Calculations on CrFe4MgO8 in Imm2, #44 with PBE+U yield an E_f of -1.90 eV/atom.
With rSCAN, we obtain for Ga2Pt in P4/mmm, #123 (remark: doubtful: it includes the strain energy of another functional's geometry) an E_f of -0.32 eV/atom.
Calculations on O6RuSr2Ti in P4/mbm, #127 ((001) plane strained biaxially by +1%) with SevenNet-l3i5 (machine-learned potential) yield a ΔE vs. the undeformed cell of 2.045 meV/atom and an average of the two in-plane principal stresses (tension taken as positive) of 2.645 GPa.
With GGA-PBEsol, we obtain for GeSn3 in C2/m, #12 a unit cell dimension a of 11.38 angstrom, a unit-cell edge length b of 11.20 angstrom, a c lattice constant of 3.114 angstrom, a ρ of 7.175 g/cm³, a mean nearest-neighbor separation of 2.805 angstrom and an interaxial angle β in the conventional cell of 90.08 deg.
Calculations on Br6KRbSe in P42/mmc, #131 with r2SCAN+D3(BJ) yield a calculated energy band gap of 1.96 eV.
With r2SCAN+rVV10, we obtain for AlIn4P5 in R3m, #160 (+2% axial strain in the [0001] direction) a calculated energy band gap of 1.27 eV. Experimentally, Al0.2In0.8P (P63mc) has a band gap of 1.8 eV (nanostructure, 300 K, broad cathodoluminescence peak assigned to the shell).
With GGA-PBEsol, we obtain for AsGa6P5 in P-4m2, #115 (+0.5% axial strain in the [100] direction) a c lattice constant of 16.37 angstrom, a ρ of 4.366 g/cm³, a mean nearest-neighbor separation of 2.365 angstrom, a smallest first-neighbour distance of arsenic of 2.421 angstrom, a maximum first-shell As–neighbour separation r_max of 2.424 angstrom and a mean transverse strain ε_trans of -0.115 %.
Calculations on S5TaV in I4mm, #107 with PET-MAD-S 1.6 (machine-learned potential) yield a volume per atom of 31.6 Å³/atom.